First-principles data

According to DFT (PBEsol), Gd2O2S (P-3m1, trigonal) (in the Lu2O2S lattice) has a magnetic moment of 2.80 μB/atom.
According to DFT (PBE), wurtzite BP has a lowest q = 0 optical phonon frequency ν_opt (minus sign if imaginary) of 220.3 cm-1.
According to DFT (PBE), BaCaYTaO6 (F-43m) (remark: doubtful) has an orientationally averaged effective hole mass (harmonic average) of 1.387 m_0.
According to BLYP, SnSiGe2O8 (P-1) (+1% biaxial strain in the (001) plane, other dimensions held) has an electron band mass of 0.21 m_0.
At the PBE+D3(BJ) level, InGa3Te4 (P3m1, trigonal) shows a ΔH_f of -0.29 eV per atom.
At the DFT (PBE) level, hexagonal InGaO3 (+1.5% [0001] uniaxial strain) (remark: doubtful) shows an orientationally averaged effective hole mass (harmonic average) of 1.700 m_0.
According to DFT (PBEsol), defect chalcopyrite CdGa2Se4 (I-4) (+4.5% biaxial strain in the (001) plane) has an orientationally averaged effective hole mass (harmonic average) of 0.793 m_0, an elastic strain energy of 11.66 meV atom⁻¹ and an average in-plane normal stress (+ tensile, − compressive) of 1.567 GPa.
At the hybrid DFT (HSE06) level, K2Li8NbVO10 (P1, triclinic) shows a computed smallest valence-to-conduction band gap at the same k-point of 3.822 eV.
At the DFT (r2SCAN) level, BaZn (Pm-3m, cubic) shows an average DOS within approximately ±0.2 eV of the Fermi level of 0.732 states/eV per atom and a ⟨v_F⟩ of 6.413 10⁵ m/s.
At the GW (G0W0@PBE) level, ZrCl4 (P2/c, monoclinic) (at 6 gigapascals) shows a computed smallest valence-to-conduction band gap at the same k-point of 5.025 eV.
According to rev-vdW-DF2, ReO3-type WO3 (-1% [001] uniaxial strain) (remark: without LO-TO splitting) has an ω_max(Γ) of 620 cm-1.
According to DFT (PBEsol), AgLiBeS2 (I-4m2) has an orientationally averaged effective hole mass (harmonic average) of 0.489 m_0.
According to DFT (PBE), Nb2O5 (Pbam) has a ΔE (vs. Cmmm phase) of 17.85 meV atom⁻¹.
According to HSE06@PBE, GaAl2Sb3 (Imm2, orthorhombic) (+2% [010] uniaxial strain) has a computed band gap of 1.17 eV.
At the PBE+D3(BJ) level, InGaTe2 (P-6m2, hexagonal) shows a computed smallest valence-to-conduction band gap at the same k-point of 0.196 eV.
According to MACE-MPA-0 (machine-learned potential), Co6Zn2BN (P4/mmm, tetragonal) has an isotropic shear modulus μ (Hill approximation) of 84.80 GPa, an E_Hill of 223.1 GPa, an elastic stiffness c11 of 359.5 GPa, an elastic stiffness c12 of 120.7 GPa, an elastic stiffness c13 of 125.7 GPa and an elastic stiffness c33 of 352.3 GPa.
According to TPSS, gamma-MgH2 (Pbcn, orthorhombic) (under biaxial strain of +2% in the (001) plane, other dimensions fixed) has an orientationally averaged effective hole mass (harmonic average) of 1.076 m_0.
At the PET-MAD-S 1.6 (machine-learned potential) level, GaInAsSb (Pmm2, orthorhombic) shows a ΔH_f of -0.28 eV per atom.
According to DFT (PBEsol), a freestanding sheet of CuF2 (both in-plane lattice constants changed by +1.2%) has a magnetic moment of 0.00 μB/atom.
At the DFT (PBE) level, Pb2ZrTiO6 (P4mm, tetragonal) (biaxially strained by -1.2% in the (100) plane) shows a mean atomic volume of 14.1 Å³/atom.
According to HSEsol, NiS (Fm-3m, cubic) has a computed band gap of 0.00 eV. As measured, NiS (hexagonal NiAs-type, low-temperature phase, P63/mmc) has a band gap of 0.15 eV (single crystal, optical reflectivity).
At the DFT (LDA) level, Ge2InSbTe5 (P-3m1, trigonal) shows a mean atomic volume of 28.4 Å³/atom.
At the PET-MAD-S 1.6+D3(BJ) (machine-learned potential) level, Mo4S5Se3 (Pm, monoclinic) (biaxially strained by -1.6% in the (001) plane) shows an elastic strain energy of 7.794 meV atom⁻¹ and an average in-plane normal stress (+ tensile, − compressive) of -4.208 GPa.
According to DFT (PBEsol), AgRu3Si2 (P6/mmm, hexagonal) has a ΔH_f of 0.16 eV per atom.
At the DFT (PBE) level, orthorhombic tridymite (SiO2) (C222_1, orthorhombic) (-0.5% [100] uniaxial strain) shows a distance from Si to its farthest first-shell neighbor of 1.627 angstrom.
According to PET-OMAD-S (machine-learned potential), MgAg5Cd4 (P4/mmm) has a mean atomic volume of 18.0 Å³/atom.
At the MACE-MPA-0 (machine-learned potential) level, AlTaRuCo5 (Pmm2, orthorhombic) shows a ΔH_f of -0.20 eV per atom.
According to DFT (r2SCAN), SrMgHfTiO6 (F-43m) has a mean atomic volume of 12.5 Å³/atom.
According to GFN1-xTB (tight binding), rutile TiO2 (P42/mnm) (-1% biaxial strain in the (001) plane) has an electron band mass of 1.12 m_0. Measurements on unstrained TiO2 (anatase, I41/amd) find an electron mass of 1 m_e (approximate).
According to DFT (PBE), PrMn6Ge4Si2 (P6/mmm, hexagonal) has a ΔH_f of -0.27 eV per atom.
According to MACE-MPA-0 (machine-learned potential), Nb6InGa (Pm-3) (remark: without LO-TO splitting) has an ω_max(Γ) of 121 cm-1.
At the GFN1-xTB (tight binding) level, Ge3Si (P-4m2, tetragonal) shows a mean atomic volume of 23.7 Å³/atom.